First-principles data

Compound & Space group & System & Theory & Volume per atom [Å^3/atom] & observed \\
\hline
HfTiAsB & P6$_3$mc & - & DFT-PBEsol & 15.1 & - \\
Ti$_3$VO$_8$ & Pm & - & DFT-PBEsol & 16.3 & - \\
Fe$_7$Ni & Pmmm & -2% (100) biaxial strain & PET-OMat-S (machine-learned potential) & 11.3 & - \\
Sr$_2$AuAl & Amm2 & - & rev-vdW-DF2 & 30.9 & - \\
C$_{16}$H$_8$N$_2$ & P-1 & pressurized to 1 GPa & r²SCAN+D4 & 9.5 & C16H8N2 (P-1) at ambient pressure: volume = 10.38 Å³/atom (103 K, diffraction) \\
chalcopyrite ZnGeAs$_2$ & - & pressurized to 2 GPa & DFT-r2SCAN & 22.0 & ZnGeAs2 (I-42d) at ambient pressure: volume = 22.40 Å³/atom (diffraction) \\
SnBiSe3 & R-3 & +1.6% biaxial strain in the (0001) plane & PET-OMat-S+D3(BJ) (machine-learned potential) & 29.0 & - \\
Zn$_3$STe$_2$ & P3m1 & uniaxially strained by -0.5% along [1-100] & DFT-HSE06 & 25.8 & - \\
C$_6$N$_6$Se$_3$ & P2$_1$/m & - & MACE-MPA-0+D3(BJ) (machine-learned potential) & 15.3 & C6N6Se3 (Pbca): volume = 18.94 Å³/atom (200 K, diffraction) \\
CaSc2HfO6 & P4/mmm & - & MACE-MPA-0+D3(BJ) (machine-learned potential) & 12.5 & - \\
BaYCuS$_3$ & Cmcm & - & DFT-PBEsol & 22.1 & - \\
BiTe$_2$Br$_4$ & P-1 & - & rev-vdW-DF2 & 35.8 & - \\
Fe$_5$WSi$_4$ & P4/mmm & - & BLYP & 11.5 & - \\
Nb$_2$MnFeIr$_2$Al$_2$ & P-4m2 & +0.75% (001) biaxial strain & MS1 & 14.2 & - \\
MnFe$_4$Pd$_2$Ni & P4/mmm & uniaxially strained by +1.2% along [100] & DFT-r2SCAN & 13.1 & - \\
Ba$_2$SrScO$_6$ & Fm-3m & pressurized to 6 GPa & DFT-r2SCAN & 15.8 & - \\